According to SevenNet-l3i5+D3(BJ) (machine-learned potential), In2SeS (P-6m2) (-1.6% biaxial strain in the (0001) plane) has an average volume per atom of 27.5 Å³/atom. According to DFT-PBEsol, 2H-zinc sulfide (initial structure: wurtzite) has an average volume per atom of 19.2 Å³/atom. Experimentally, it has a volume of 19.81 Å³/atom (diffraction). According to DFT (LDA), LiNaS₂ (P6₃/mmc) has a lowest optical phonon frequency at Γ (imaginary shown as negative) of 38.07 1/cm. At the PET-OMAD-S (machine-learned potential) level, CdGaCu (Pmmm) shows an enthalpy of formation of 0.01 eV/atom. According to spline MEAM (force field), omega-titanium (under an applied pressure of 3 GPa) has an average volume per atom of 16.8 Å³/atom. As measured, Ti (P63/mmc) at ambient pressure has a volume of 17.66 Å³/atom (diffraction). At the rev-vdW-DF2 level, CrWP₂Cl₂ (P-6m2) (under an applied pressure of 0.5 GPa) shows a relative volume change of -0.872 %. According to DFT-PBE, RuIr3O8 (R-3) (+2% biaxial strain in the (11-20) plane) has an average volume per atom of 10.2 Å³/atom. According to PBE+rVV10L, CdI2-type hafnium diselenide has an average volume per atom of 25.4 Å³/atom.